Computed values

Formula & Symmetry & Case & measured & Theory & Result \\
\hline
Li$_3$RbS$_4$Ti & P$\bar{4}$3m, #215 & - & - & PBEsol, harmonic & PBEsol frequency of the lowest zone-center optical mode (imaginary given as negative) 90 cm^-1; highest Γ-point phonon frequency without LO-TO splitting (PBEsol) 485 cm^-1; PBEsol frequency of the softest cell-doubling mode (negative values denote imaginary modes) 9 cm^-1; upper edge of the PBEsol phonon spectrum 502 cm^-1 \\
rocksalt rubidium fluoride & - & - & highest zone-centre phonon = 156 cm⁻¹ (far-infrared reflection) & PBEsol, harmonic & PBEsol frequency of the lowest zone-center optical mode (imaginary given as negative) 146 cm^-1; highest Γ-point phonon frequency without LO-TO splitting (PBEsol) 146 cm^-1; PBEsol frequency of the softest cell-doubling mode (negative values denote imaginary modes) 58 cm^-1; most negative phonon frequency (PBEsol, 0 if no imaginary modes) 0 cm^-1; upper edge of the PBEsol phonon spectrum 265 cm^-1; ⟨ω$_{ph}$⟩ from PBEsol 126 cm^-1 \\
strontium peroxide & No. 205 & - & SrO2 (I4/mmm): highest zone-centre phonon = 865 cm⁻¹ (powder, Raman) & PBEsol, harmonic & PBEsol frequency of the lowest zone-center optical mode (imaginary given as negative) 76 cm^-1; highest Γ-point phonon frequency without LO-TO splitting (PBEsol) 888 cm^-1; PBEsol frequency of the softest cell-doubling mode (negative values denote imaginary modes) -93 cm^-1; most negative phonon frequency (PBEsol, 0 if no imaginary modes) -93 cm^-1; upper edge of the PBEsol phonon spectrum 888 cm^-1 \\
LiPrPb$_6$ & No. 225 & element: Li & - & PBEsol, harmonic & PBEsol frequency of the lowest zone-center optical mode (imaginary given as negative) 30 cm^-1; highest Γ-point phonon frequency without LO-TO splitting (PBEsol) 138 cm^-1; PBEsol frequency of the softest cell-doubling mode (negative values denote imaginary modes) 25 cm^-1; most negative phonon frequency (PBEsol, 0 if no imaginary modes) 0 cm^-1; upper edge of the PBEsol phonon spectrum 138 cm^-1; ⟨ω$_{ph}$⟩ from PBEsol 71 cm^-1 \\